Simulation summary

When δ-Ni2Al3 is calculated with PBEsol, the electronic DOS in a window of about ±0.4 eV centered on the Fermi energy is 0.283 states/eV per atom and the maximum zone-centre vibrational frequency of the computational cell is 383.6 cm-1.
We ran mBJ on Al2GeS [I-42d, #122] and found that its electron band mass is 0.37 mₑ.
When Rh3AgGa2 [P2/m, #10] is calculated with optB88-vdW, the electronic DOS in a window of about ±0.2 eV centered on the Fermi energy is 0.579 states/eV per atom.
When Nb2TiSiC4 [P3m1, #156] (under uniaxial strain of +2.4% in the [11-20] direction, other dimensions fixed) is calculated with SevenNet-l3i5 (machine-learned potential) (remark: without LO-TO splitting), the top zone-centre optical mode is 762 cm-1.
We ran r2SCAN+D3(BJ) on TiW2C2 [Immm, #71] and found that its formation energy is -0.38 eV atom⁻¹.
We ran PBEsol on FePt3 [P4/mmm] and found that its magnetic moment per atom is 0.00 μB/atom. In the lab, Fe0.25Pt0.75 (alloy, Fm-3m) shows a saturation moment per atom of 0.94 μB (4.2 K, magnetization).
We ran PBEsol on Ag2GeSTe2 [Cmc21, #36] and found that its minimum optical phonon frequency ω_min at the Γ point (imaginary modes negative) is 24.52 cm-1, its lattice thermal conductivity at 300 K, averaged over x, y and z is 0.577 W/(m·K) and its average lattice thermal conductivity of the isotopically pure crystal at 300 K is 0.579 W/(m·K).
We ran r2SCAN+D3(BJ)-ATM on SrCa3Te3S [Amm2, #38] and found that its orientationally averaged electronic relative permittivity ε_r,∞ is 5.569 and its n_avg (long-wavelength limit, mean over directions) is 2.360.
We ran MS0 on K2HfNbO6 [Fm-3m, #225] and found that its formation energy is -2.71 eV atom⁻¹.
We ran r2SCAN on Cu4SnGeS6 [Cm, #8] and found that its formation energy is -0.43 eV atom⁻¹.
When TiVTa6 [P4/mmm, #123] is calculated with PET-MAD-S 1.6 (machine-learned potential) (remark: without LO-TO splitting), the top zone-centre optical mode is 234 cm-1.
When SrPb4Se2S3 [Immm, #71] is calculated with HISS, the computed energy gap is 1.59 eV.